Within SCAN+rVV10, lutetium digermanate (C2/m, No. 12) is found to have an average volume per atom of 13.5 Å³ per atom. As measured, Lu2Ge2O7 (P41212) has a volume of 12.43 Å³/atom (diffraction).
NiV$_2$In$_3$Se$_6$ (P-62m, No. 189) was studied in SOGGA, where its net magnetization equals 0.20 μ_B/atom.
ordered Mg$_{0.75}$Zn$_{0.25}$O (P-6m2, No. 187) (under uniaxial strain of +3% in the [11-20] direction) was studied in PET-OMAD-S (machine-learned potential), where its energy difference ΔE with respect to the unstrained lattice equals 2.432 meV per atom and its uniaxial stress σ (positive in tension) equals 2.352 GPa.
Within LDA, Co$_2$TaTiGe$_2$ (P4mm, No. 99) is found to have an average volume per atom of 13.4 Å³ per atom.
Mg9InSi2 (P4/mmm) was studied in SevenNet-0 (machine-learned potential) (remark: without LO-TO splitting), where its maximum zone-center phonon frequency (no LO-TO splitting) equals 233 cm^-1.
yttrium dialuminide (P6/mmm, No. 191) (biaxially strained by -2% in the (0001) plane) was studied in r²SCAN (remark: without LO-TO splitting), where its maximum zone-center phonon frequency (no LO-TO splitting) equals 405 cm^-1.
tetradymite-type Sb2SeTe2 (R-3m) (at 1 GPa) was studied in PBEsol+D3(BJ)-ATM, where its average volume per atom equals 27.8 Å³ per atom. Experimentally, Sb2SeTe2 (R-3m) at ambient pressure has a volume of 30.32 Å³/atom (302 K, diffraction).
Within GGA-PBEsol, stannite CdCu$_2$GeTe$_4$ is found to have an average volume per atom of 28.0 Å³ per atom.
Within r²SCAN, Ra2MgCaSe4 (P2/m) is found to have a calculated density of 5.567 g cm⁻³, an avg. NN distance r$_{NN}$ of 3.044 Å, a cell parameter a of 7.670 Å, a lattice constant b of 4.422 Å, a c-axis lattice parameter of 7.755 Å and an interaxial angle β in the conventional cell of 109.3 °.
Within GGA-PBEsol, β-trisilicon tetranitride (P6$_3$/m, No. 176) (biaxially strained by +1.5% in the (0001) plane) (remark: without LO-TO splitting) is found to have a maximum zone-center phonon frequency (no LO-TO splitting) of 1014 cm^-1. Measurements on unstrained Si3N4 (P63/m) find a highest zone-centre phonon of 1047 cm⁻¹ (Raman).
Within GGA-PBEsol, ordered GeSe$_{0.5}$Te$_{0.5}$ (I-42d, No. 122) is found to have a density of states within about 0.2 eV of the Fermi energy of 0.435 states/eV per atom.
CuKCl$_2$ (R-3m, No. 166) (biaxially strained by -1% in the (0001) plane) was studied in TASK, where its theoretical E$_g$ (direct) equals 4.851 eV.
ordered Sn$_{0.5}$Ge$_{1.5}$C (Cm, No. 8) was studied in HSE12s, where its density of states within about 0.2 eV of the Fermi energy equals 0.260 states/eV per atom.
Li2O (Fm-3m) was studied in GGA-PBEsol, where its lowest zone-center optical phonon frequency (negative if imaginary) equals 450.5 cm^-1.
Within r²SCAN, Ta$_2$Sr$_3$O$_8$ (R-3m, No. 166) (remark: doubtful) is found to have a m$_h$* (harmonic average over directions) of 2.247 m0.
Within r²SCAN, Pb$_3$SnC$_2$Ge$_2$ (Pmm2, No. 25) is found to have a longest Sn–neighbour distance in the first coordination sphere of 2.274 Å.
Within GGA-PBEsol, Cu4SnPbSe6 (Cm) is found to have an average volume per atom of 23.3 Å³ per atom.
Within GGA-PBEsol, BeSrPH (P3m1, No. 156) is found to have a theoretical E$_g$ (direct) of 2.329 eV.
Within r²SCAN, AlIrFeTa (F-43m, No. 216) is found to have a lowest zone-center optical phonon frequency (negative if imaginary) of 164.1 cm^-1.
MgZnO2 (P4/nmm) (-2% biaxial strain in the (001) plane) was studied in PBEsol on HSE06 bands+SOC, where its spherically averaged electron mobility μ$_n$ (300 K) equals 234.9 cm2/V·s, its average electron mobility in the strained plane at room temperature equals 250.6 cm2/V·s and its electron mobility perpendicular to the strained plane at room temperature equals 203.7 cm2/V·s.
Within mTASK, Ga2CS (I-42d) (-3.6% biaxial strain in the (100) plane) is found to have a theoretical band gap E$_g$ of 2.44 eV.
Sn$_5$GeSi$_3$C$_3$ (Cm, No. 8) was studied in r²SCAN, where its density of states within about 0.4 eV of the Fermi energy equals 0.089 states/eV per atom.
Within LDA, SnMn$_2$ZnO$_6$ (R3, No. 146) (remark: doubtful: it includes the strain energy of another functional's geometry) is found to have a formation enthalpy of -1.78 eV atom⁻¹.
BiMg$_2$Li$_3$O$_6$ (C2/m, No. 12) was studied in r²SCAN, where its calculated density equals 5.214 g cm⁻³, its avg. NN distance r$_{NN}$ equals 2.116 Å, its cell parameter a equals 5.286 Å, its lattice constant b equals 9.170 Å, its c-axis lattice parameter equals 5.219 Å and its interaxial angle β in the conventional cell equals 109.5 °.